Computed values

Compound, Symmetry, System, Theory, Remark, Result, experiment
Ba2Zn4Si3Ge, Amm2, -, MACE-MPA-0 (machine-learned potential), -, volume 21.5 Å^3/atom, -
ZrTa3Sn2, Fmm2, -, DFT (r2SCAN), -, formation enthalpy 0.09 eV per atom, -
A15 V3Pd, Pm-3n, -, DFT (PBEsol), -, calculated band-gap energy 0.00 eV, "band gap 0 eV (A15, a metal, no gap)"
RbCu2Cl2I, P2_1/m, -, DFT (r2SCAN), doubtful, orientationally averaged effective hole mass (harmonic average) 2.981 m_e, -
MnCoFe2, P4/mmm, 3 + 3 superlattice, DFT (PBEsol), -, calculated band-gap energy 0.00 eV, -
Ag2CuNi, Cmm2, 2/2 superlattice, WC, -, formation enthalpy 0.15 eV per atom, -
Ta2Pd, I4/mcm, -, SevenNet-l3i5 (machine-learned potential), -, volume 17.8 Å^3/atom, -
Ag3Sn, Imm2, -, v2-sregTM, -, electronic DOS in a window of about ±0.4 eV centered on the Fermi energy 0.286 states/eV per atom, -
InSb2Se, -, "sheet, two layers, turned 180°, Sb over Se", r2SCAN+D4, -, electronic DOS in a window of about ±0.2 eV centered on the Fermi energy 0.407 states/eV per atom, -
Hf2C, P-3m1, -, DFT (r2SCAN), -, electronic DOS in a window of about ±0.4 eV centered on the Fermi energy 0.638 states/eV per atom, -
beta-cobalt, -, -, LDA (VWN), -, net magnetization 1.55 Bohr magnetons per atom, saturation moment per atom 1.7 μB (close-packed cubic)
Pt5Sn, Cmmm, -, DFT (r2SCAN), -, electronic DOS in a window of about ±0.4 eV centered on the Fermi energy 0.754 states/eV per atom, -
boron monoselenide, -, "two-dimensional crystal, bilayer, one layer rotated by 180°, Se directly above Se", r2SCAN+rVV10, -, EA 3.01 eV, -
TaN, P63/mmc, -, r2SCAN+rVV10, -, electronic DOS in a window of about ±0.4 eV centered on the Fermi energy 0.162 states/eV per atom, -
MnS2, P63/mmc, -, rev-vdW-DF2, -, volume 15.9 Å^3/atom, MnS2 (Pa-3): volume 18.76 Å³/atom (diffraction)
CuAgCd10, P4/mmm, 1/1 superlattice, DFT (PBEsol), -, electronic DOS in a window of about ±0.4 eV centered on the Fermi energy 0.352 states/eV per atom, -
LaAuO2, P2/c, -, DFT (r2SCAN), -, formation enthalpy -2.39 eV per atom, -
Na2SrCaSb2, P-4m2, 3/3 superlattice, DFT (r2SCAN), -, volume 35.2 Å^3/atom, -
NiSiGe, P4/nmm, 1/1 superlattice, HISS, -, calculated band-gap energy 0.00 eV, -
Ta2Zr2In2AlGa, P4mm, 2/2 superlattice, rMS-RPBEl, doubtful: it includes the strain energy of another functional's geometry, formation enthalpy -0.23 eV per atom, -
B19 TiAu, -, -, DFT (r2SCAN), -, net magnetization 0.57 Bohr magnetons per atom, -
Bi2Se2ICl, P3m1, 2/2 superlattice, rev-vdW-DF2, -, modulus of rigidity (Hill average) 12.20 GPa; E_Hill 31.03 GPa; Poisson's ratio (Voigt–Reuss–Hill average) 0.272, -
Zr2Ta2Pt4SiGe3, P1, 2/2 superlattice, BEEF-vdW, -, electronic DOS in a window of about ±0.4 eV centered on the Fermi energy 0.492 states/eV per atom, -
CrMoP2, P-6m2, 2/2 superlattice, hybrid DFT (HSE06), -, electronic DOS in a window of about ±0.4 eV centered on the Fermi energy 0.331 states/eV per atom; modulus of rigidity (Hill average) 171.2 GPa; E_Hill 411.2 GPa; Poisson's ratio (Voigt–Reuss–Hill average) 0.201; longitudinal wave velocity of the polycrystalline aggregate 8.262 km s⁻¹; aggregate shear-wave velocity VS 5.054 km s⁻¹, -